Calculations on Au2Cr in I4/mmm, tetragonal with MN15-L yield a density of states within about 0.4 eV of the Fermi energy of 0.340 states/eV per atom and a maximum atom-resolved spin moment of 3.967 μ_B.

With r2SCAN+D3(BJ), we obtain for Sc3SbSTe5 in R3m, rhombohedral a crystal density of 5.287 g/cm³, a ⟨dNN⟩ of 2.831 angstrom, a unit-cell parameter a of 4.100 angstrom and a unit-cell parameter c of 59.96 angstrom.

Calculations on PbCa2I6 in P-31m, trigonal with HSE06+D3 yield an incompressibility of 10 GPa.

With TASK, we obtain for CH4N2Se in Pmc21 an average electron effective mass of 2.58 m₀.

With DFT (r2SCAN), we obtain for GaAl4PAs4 in Imm2 an average volume per atom of 22.3 Å3/atom.

With DFT (PBEsol), we obtain for ZnSr4 in I4/mmm, tetragonal (ε_biax = +2.4% in the (100) plane) an average volume per atom of 43.6 Å3/atom.

Calculations on Zr3Ge4 in Cmcm, orthorhombic with DFT (r2SCAN) yield a density of states within about 0.4 eV of the Fermi energy of 0.394 states/eV per atom.

Calculations on D019 GaFe3 (↑↑↓ spin order) with DFT (PBEsol) (remark: doubtful) yield a total magnetic moment per atom of 0.25 μ_B/atom.

Calculations on Al6NiRh3 in Amm2, orthorhombic (at a pressure of 12 GPa) with r2SCAN+rVV10 yield an average volume per atom of 12.6 Å3/atom.

Calculations on Pd9HfSi2 in P4/mmm, tetragonal with PET-MAD-S 1.6 (machine-learned potential) yield a Hill shear modulus of 67.07 GPa, an isotropic Young's modulus in the Voigt–Reuss–Hill (VRH) scheme of 178.1 GPa, a stiffness matrix element C11 of 240.3 GPa, a stiffness matrix element C12 of 137.3 GPa, a stiffness matrix element C13 of 139.1 GPa and a stiffness matrix element C33 of 235.6 GPa.

Calculations on Zr3Te2 in I4/mmm, tetragonal (ε_biax = -1.5% in the (001) plane) with r2SCAN+D3(BJ) yield an average volume per atom of 24.9 Å3/atom.

Calculations on Hf5C4O in R-3m, rhombohedral (in the Ti5C4O lattice) with SOGGA yield a density of states within about 0.2 eV of the Fermi energy of 0.237 states/eV per atom.

With DFT (PBEsol), we obtain for SnAgMn2S4 in I-42m, tetragonal a unit-cell parameter a of 5.519 angstrom, a unit-cell parameter c of 11.45 angstrom, a crystal density of 4.427 g/cm³ and a ⟨dNN⟩ of 2.370 angstrom.

Calculations on ZnCd2MgS4 in P-42m, tetragonal with AM05 (remark: without LO-TO splitting) yield a highest phonon wavenumber at q = 0 (without LO–TO splitting) of 340 cm-1.

Calculations on In2O3 in Pnma, orthorhombic with hybrid DFT (HSE06) yield an average volume per atom of 12.1 Å3/atom. As measured, In2O3 (R-3c) has a volume of 12.61 Å³/atom (diffraction).

Calculations on CuHfGe in P63/mmc, hexagonal with DFT (r2SCAN) (remark: doubtful) yield a crystal density of 10.98 g/cm³, a unit-cell parameter a of 4.082 angstrom, a unit-cell parameter c of 6.597 angstrom and an average nearest-neighbor distance at the 3-coordinate Ge site of 2.357 angstrom.